First-principles data

At the r²SCAN level, NiRuW in P21/m, #11 shows a cell volume per atom of 13.2 Å³/atom.
According to r²SCAN, B4O7Rb2 in P-1, #2 has a ρ of 3.25 g/cm³, a decomposition energy ΔE_d (compound minus competing phases) of -15 meV/atom and a cohesive energy per atom of 6.11 eV per atom.
At the r2SCAN+U+rVV10 level, BiFe3O6 in P212121 shows an E_form of -1.59 eV per atom.
According to r²SCAN, Al2CaF9K in C2221, #20 has a calculated energy gap of 8.35 eV.
According to r²SCAN, Co3C in Pnma has a compression modulus of 248 GPa. Measurements on Co3C (Pnma) find a bulk modulus of 237 GPa (synchrotron XRD in a diamond anvil cell).
At the r²SCAN level, Pd8Te in I4/mmm shows a net spin moment of 0.00 Bohr magnetons per atom.
According to HSE06, BrMg2N in R-3m, #166 has a calculated direct gap E_g^dir of 3.29 eV.
At the r²SCAN level, In3N5W in P21, #4 shows a net spin moment of 0.00 Bohr magnetons per atom.
According to optB86b-vdW, B2H2O5Sr in P21, #4 has a net spin moment of 0.00 Bohr magnetons per atom.
At the r²SCAN level, IrLi2Se5Te in Pmn21, #31 shows a ρ of 6.15 g/cm³, a decomposition energy ΔE_d (compound minus competing phases) of 53 meV/atom, a cohesive energy per atom of 3.38 eV per atom and a D(E_F) of 0.45 per eV per atom.
According to r2SCAN+rVV10, CrSCl in I41/a has a G-modulus of 32 GPa and a tensile modulus of 78 GPa.
According to r2SCAN+U, MgCoPdO3 in P3m1 (remark: the magnetic order is undecided) has a net spin moment of 0.00 Bohr magnetons per atom.
According to r²SCAN, C8Re5W3 in P-6m2, #187 (remark: with spin-orbit coupling) has a decomposition energy ΔE_d (compound minus competing phases) of 152 meV/atom.
According to r2SCAN+rVV10, TaTe5Y2 in P-1, #2 has an E_form of -1.15 eV per atom.
According to BEEF-vdW, WRuIr2Pt in P21/m (compare: mixture) has a DFT formation energy E_form (BEEF-vdW) of -0.187 eV per atom, a BEEF-vdW ensemble spread in E_form of 0.052 eV per atom, a spread in the energy relative to the mixture of competing phases of 11 meV/atom and a fraction of the ensemble in which it is lower in energy than the mixture of competing phases of 0.00 %.
At the r²SCAN level, HfMg2Rh3 in P-3m1, #164 shows a ρ of 9.59 g/cm³, a decomposition energy ΔE_d (compound minus competing phases) of 5 meV/atom, a cohesive energy per atom of 5.17 eV per atom and a D(E_F) of 0.28 per eV per atom.